Computed values

crystal & symmetry & case & method & volume per atom [Å^3/atom] & experiment \\
\hline
tetragonal Mg1 Sb1 Sr1 & I4/mmm & pressure: 2 GPa & r2SCAN meta-GGA & 28.4 & - \\
orthorhombic Au1 Ba2 Pt1 & Amm2 & - & optB88-vdW & 31.1 & - \\
tetragonal B1 Mg3 N3 & P4/mmm & - & optB88-vdW & 11.0 & B1 Mg3 N3 (P63/mmc): volume = 12.46 Å³/atom (diffraction) \\
tetragonal Ge3 Sn1 & I-42d & - & r2SCAN+rVV10+SOC & 25.3 & - \\
VIr3 & Pmmn & - & DFT-LDA & 13.5 & VIr3 (Pm-3m): volume = 13.85 Å³/atom (diffraction) \\
Sn3ZrSe8 & P-3m1 & - & r2SCAN+rVV10 & 26.2 & - \\
Rb2CdF2Br2 & I4/mmm & - & SevenNet-0 (machine-learned potential) & 27.3 & - \\
tetragonal Ta7 Ti1 & P4/mmm & - & HSE06 hybrid DFT & 18.0 & - \\
hexagonal Cs1 Nb1 S2 & P-6m2 & - & DFT (PBEsol) & 21.6 & - \\
AlB5P5As & Pm & - & GFN1-xTB (tight binding) & 13.6 & - \\
tetragonal Mg1 N2 Ta1 & P4/mmm & - & r2SCAN meta-GGA & 10.1 & - \\
tetragonal Ca1 K1 Sb1 & P4/nmm & - & PET-OMat-S (machine-learned potential) & 39.5 & - \\
cubic Mg1 O1 Sc3 & Pm-3m & - & revTPSS & 17.9 & - \\
rhombohedral F2 Lu2 O1 Se1 & R-3m & (11-20) plane strained biaxially by +1% & r2SCAN meta-GGA & 14.9 & - \\
tetragonal As1 Cu1 Na2 Te4 & I-42m & - & HISS & 33.5 & - \\
tetragonal Bi1 Nd2 O2 & I4/mmm & - & SevenNet-0 (machine-learned potential) & 22.8 & - \\